Compound & Space group & Theory & Remark & Result & experiment \\
\hline
Mg$_2$In$_2$Se$_4$S & P-3m1, No. 164 & r²SCAN and r²SCAN+rVV10 & - & electronic permittivity 6.04; ionic permittivity 6.66; refractive index 2.46; birefringence 0.066; reflectance below the gap 0.178; electronic polarisability 33.4 Å³ per formula unit & - \\
AgZnNiF$_6$ & C2/c, No. 15 & HSE06 hybrid DFT & - & electronic permittivity 2.89; refractive index 1.70; birefringence 0.122; reflectance below the gap 0.067; electronic polarisability 10.4 Å³ per formula unit & - \\
monoclinic UMo$_5$O$_{16}$ & - & HSE06 hybrid DFT & - & electronic permittivity 6.00; refractive index 2.45; birefringence 0.612; reflectance below the gap 0.176; electronic polarisability 43.8 Å³ per formula unit & - \\
Ga2GeTe & I-42d & r²SCAN and r²SCAN+rVV10 & - & electronic permittivity 13.6; ionic permittivity 2.51; refractive index 3.69; birefringence 0.024; reflectance below the gap 0.329; electronic polarisability 20.2 Å³ per formula unit & - \\
In$_4$SeS$_5$ & Pmmn, No. 59 & HSE06 hybrid DFT & - & electronic permittivity 6.78; refractive index 2.60; birefringence 0.102; reflectance below the gap 0.198; electronic polarisability 38.2 Å³ per formula unit & - \\
portlandite (calcium hydroxide) & - & r²SCAN and r²SCAN+rVV10 & - & electronic permittivity 2.59; ionic permittivity 6.59; refractive index 1.61; birefringence 0.053; reflectance below the gap 0.055; electronic polarisability 4.35 Å³ per formula unit & refractive index 1.575 (portlandite, at 589 nm), size of the birefringence 0.029 (portlandite, optically negative) \\
Sr$_2$AlGeAs & P2$_1$/m, No. 11 & r²SCAN and r²SCAN+rVV10 & - & electronic permittivity 12.2; ionic permittivity 7.89; refractive index 3.50; birefringence 0.827; reflectance below the gap 0.309; electronic polarisability 27.6 Å³ per formula unit & - \\
SrFe$_2$O$_4$ & P2$_1$/c, No. 14 & HSE06 hybrid DFT & - & electronic permittivity 3.89; refractive index 1.97; birefringence 0.062; reflectance below the gap 0.107; electronic polarisability 11.8 Å³ per formula unit & - \\
KPuO$_2$(CO$_3$) & P6$_3$/mmc, No. 194 & r²SCAN and HSE06 & - & electronic permittivity 2.80; ionic permittivity 3.37; refractive index 1.67; birefringence 0.035; reflectance below the gap 0.063; electronic polarisability 9.99 Å³ per formula unit & - \\
Ca$_2$N$_2$Se & P-1, No. 2 & HSE06 hybrid DFT & - & electronic permittivity 5.47; refractive index 2.34; birefringence 0.387; reflectance below the gap 0.161; electronic polarisability 13.2 Å³ per formula unit & - \\
Ag2CdSiTe4 & I-42m & r²SCAN and r²SCAN+rVV10 & - & electronic permittivity 9.36; ionic permittivity 2.35; refractive index 3.06; birefringence 0.048; reflectance below the gap 0.257; electronic polarisability 43.5 Å³ per formula unit & - \\
Fe(SeO$_4$)F & C2/c, No. 15 & HSE06 hybrid DFT & - & electronic permittivity 3.34; refractive index 1.83; birefringence 0.111; reflectance below the gap 0.086; electronic polarisability 9.42 Å³ per formula unit & - \\
AcCl3 & P63/m & r²SCAN and r²SCAN+rVV10 & - & electronic permittivity 3.27; ionic permittivity 4.42; refractive index 1.81; birefringence 0.063; reflectance below the gap 0.083; electronic polarisability 11.7 Å³ per formula unit & - \\
Bi$_2$SiO$_5$ (bismuth metasilicate) & Cmc2$_1$, No. 36 & r2SCAN meta-GGA & - & electronic permittivity 4.55; ionic permittivity 30.2; refractive index 2.13; birefringence 0.141; reflectance below the gap 0.131; electronic polarisability 14.5 Å³ per formula unit & - \\
Ca$_2$NCl (calcium nitride chloride) & R-3m, No. 166 & r2SCAN meta-GGA & - & electronic permittivity 4.27; ionic permittivity 7.98; refractive index 2.07; birefringence 0.077; reflectance below the gap 0.121; electronic polarisability 9.43 Å³ per formula unit & - \\
La$_2$AgCuO$_2$Te$_2$ & P-4m2, No. 115 & r2SCAN meta-GGA & - & electronic permittivity 7.68; ionic permittivity 13.3; refractive index 2.77; birefringence 0.120; reflectance below the gap 0.221; electronic polarisability 28.3 Å³ per formula unit & - \\
RbZn$_4$(BO$_3$)$_3$ & P2/c, No. 13 & HSE06 hybrid DFT & - & electronic permittivity 2.67; refractive index 1.63; birefringence 0.077; reflectance below the gap 0.058; electronic polarisability 18.6 Å³ per formula unit & - \\
Sc(H$_2$PO$_4$)$_3$ (scandium dihydrogen phosphate) & R3c, No. 161 & r2SCAN meta-GGA & - & electronic permittivity 2.33; ionic permittivity 2.82; refractive index 1.53; birefringence 0.032; reflectance below the gap 0.044; electronic polarisability 19.0 Å³ per formula unit & - \\
Nd$_3$Sb$_5$O$_{12}$ & I-43m, No. 217 & r2SCAN meta-GGA & - & electronic permittivity 4.54; ionic permittivity 15.0; refractive index 2.13; birefringence 0.000; reflectance below the gap 0.130; electronic polarisability 43.5 Å³ per formula unit & - \\
ScInSnF$_6$ & P3m1, No. 156 & r²SCAN and r²SCAN+rVV10 & - & electronic permittivity 3.11; refractive index 1.76; birefringence 0.095; reflectance below the gap 0.076; electronic polarisability 14.7 Å³ per formula unit; highest polar longitudinal frequency 568 cm-1 & - \\
BaZnSi3O8 & P-1 & r2SCAN meta-GGA & - & electronic permittivity 2.61; ionic permittivity 4.16; refractive index 1.62; birefringence 0.028; reflectance below the gap 0.055; electronic polarisability 15.8 Å³ per formula unit & - \\
GdCuO$_2$ & R-3m, No. 166 & HSE06 hybrid DFT & - & electronic permittivity 4.16; refractive index 2.04; birefringence 0.141; reflectance below the gap 0.117; electronic polarisability 7.84 Å³ per formula unit & - \\
Lu6Ge4O17 & P2/c & HSE06 hybrid DFT & - & electronic permittivity 3.27; refractive index 1.81; birefringence 0.013; reflectance below the gap 0.083; electronic polarisability 37.6 Å³ per formula unit & - \\
Na2MgAlF7 & Imma & HSE06 hybrid DFT & - & electronic permittivity 1.82; refractive index 1.35; birefringence 0.003; reflectance below the gap 0.022; electronic polarisability 6.58 Å³ per formula unit & refractive index 1.348 (at 589 nm, middle principal value) \\
BaHo2ZnO5 & Pnma & HSE06 hybrid DFT & - & electronic permittivity 4.00; refractive index 2.00; birefringence 0.017; reflectance below the gap 0.111; electronic polarisability 14.6 Å³ per formula unit & - \\
K$_3$VS$_4$ (potassium tetrathiovanadate) & Pnma, No. 62 & HSE06 hybrid DFT & - & electronic permittivity 3.85; refractive index 1.96; birefringence 0.046; reflectance below the gap 0.105; electronic polarisability 25.0 Å³ per formula unit & - \\
KSr(BH$_4$)$_3$ & Pna2$_1$, No. 33 & HSE06 hybrid DFT & - & electronic permittivity 2.44; refractive index 1.56; birefringence 0.006; reflectance below the gap 0.048; electronic polarisability 14.3 Å³ per formula unit & - \\
NaLi2PO4 & Pnma & r2SCAN meta-GGA & - & electronic permittivity 2.38; ionic permittivity 3.82; refractive index 1.54; birefringence 0.007; reflectance below the gap 0.046; electronic polarisability 6.30 Å³ per formula unit & refractive index 1.541 (nalipoite, single crystal, at 589 nm, greatest principal value) \\
chalcopyrite zinc silicon arsenide & I-42d, No. 122 & r2SCAN meta-GGA & - & electronic permittivity 11.0; ionic permittivity 1.63; refractive index 3.32; birefringence 0.034; reflectance below the gap 0.288; electronic polarisability 15.8 Å³ per formula unit & electronic permittivity 10.475 (along c), refractive index 3.1 (experimental value quoted from a compilation) \\
SrSn(PO4)2 & C2/m & r2SCAN meta-GGA & has imaginary modes & electronic permittivity 2.77; refractive index 1.66; birefringence 0.026; reflectance below the gap 0.062; electronic polarisability 14.2 Å³ per formula unit; highest polar longitudinal frequency 1214 cm-1 & - \\
MgZnO$_2$ & I-42d, No. 122 & HSE06 hybrid DFT & - & electronic permittivity 3.20; refractive index 1.79; birefringence 0.010; reflectance below the gap 0.080; electronic polarisability 4.77 Å³ per formula unit & - \\
Sr$_4$Zr$_3$TiO$_{12}$ & P-1, No. 2 & r2SCAN meta-GGA & - & electronic permittivity 4.54; ionic permittivity 131; refractive index 2.13; birefringence 0.015; reflectance below the gap 0.130; electronic polarisability 34.6 Å³ per formula unit & - \\